Relaxed structures from a DFT study of Cr on Ba's site in BaTiO3 (R3m)

They can include metastable forms and reference structures, such as a clean host or a free molecule. Learned potentials proposed many of the starting structures, and made any amorphous part.

A periodic cell (Ba11CrO36Ti12, charge +1, atomic moments summing to 2.6 μB), relaxed in r2SCAN with forces of up to 0.14 eV/Å left:
60
Lattice="-5.6797 6.5584 -4.6628 2.8399 8.198 4.6628 5.6797 6.5584 -4.6628" pbc="T T T"
Ba -0.015 9.842 -6.983
O 1.408 17.132 -6.988
O -2.867 9.742 -6.914
O 2.883 9.782 -6.91
O -1.424 12.246 -6.905
O 1.434 12.247 -6.93
O 0.003 14.684 -6.871
Ti -0.039 13.111 -5.968
Ti 2.741 8.271 -5.813
Ba -0.004 6.571 -4.66
O -2.802 6.472 -4.569
O 2.825 6.477 -4.577
O 4.349 8.809 -4.58
O -1.48 8.976 -4.613
O 1.463 8.979 -4.629
O 0.003 11.393 -4.582
Ba 2.835 11.478 -4.641
O -1.421 13.902 -4.579
O 1.462 13.902 -4.591
O 4.259 13.92 -4.604
O 2.849 16.33 -4.581
Ba -0.002 16.383 -4.638
O 1.413 18.787 -4.628
Ti 2.831 14.73 -3.614
Ti -2.975 5.002 -3.534
Ti -0.043 9.936 -3.43
Ti 5.642 9.943 -3.416
Ba -0.001 3.413 -2.416
O -1.394 5.746 -2.265
O 1.417 5.741 -2.26
O 0.015 8.148 -2.258
Ba -2.87 8.196 -2.338
Ba 2.85 8.184 -2.324
O -1.386 10.606 -2.286
O 1.43 10.624 -2.288
O 4.273 10.603 -2.317
O -2.839 12.994 -2.28
Ba -0.013 13.132 -2.305
O 2.865 13.057 -2.261
Ba 5.704 13.148 -2.3
O 1.397 15.55 -2.267
O 4.351 15.562 -2.262
O -1.485 15.451 -2.112
Ti -0.024 6.578 -1.249
Ti 2.781 11.56 -1.155
Ti 0.093 16.413 -1.21
Ti -2.852 11.61 -1.11
Cr 0.003 0.967 -0.658
O 1.235 2.227 -0.038
Ba 2.817 4.9 0.011
Ba 0.01 9.833 0.038
O -1.409 12.239 0.05
O 1.45 12.257 0.006
O 4.287 12.28 0.043
O -0.005 4.83 0.063
O 1.435 7.394 0.126
O 2.869 9.779 0.104
Ti 2.873 8.178 1.067
Ti 5.723 13.181 1.091
O 1.627 9.008 2.597
